Simulation summary

We ran LDA on cubic SrCu (space group Pm-3m, No. 221) (remark: doubtful: it includes the strain energy of another functional's geometry) and found that its relative energy E_rel (reference: P63/mmc structure) is 164.1 meV per atom.
In the lab, La2Si2O7 (P-1) shows a volume of 13.17 Å³/atom (diffraction). We ran SCAN+rVV10 on La2Si2O7 (space group C2/m) and found that its volume per atom is 14.5 Å3/atom.